Calculated properties

CsTbS2 (cesium terbium sulfide) (space group R-3m) by HSE06 → conduction-band effective mass 0.44 mₑ
wurtzite MgS (space group P63mc) by CHGNet 0.3.0 (machine-learned potential) → V/N 23.1 Å³/atom [observed: MgS (Fm-3m): volume 17.61 Å³/atom (diffraction)]
NbMoAs4 (space group P2/m), 1 + 1 superlattice by MACE-MPA-0 (machine-learned potential) → B_0 153 GPa
Ba2SrMgSe4 (barium strontium magnesium selenide) (space group P2/m) by HSE06 → V/N 30.8 Å³/atom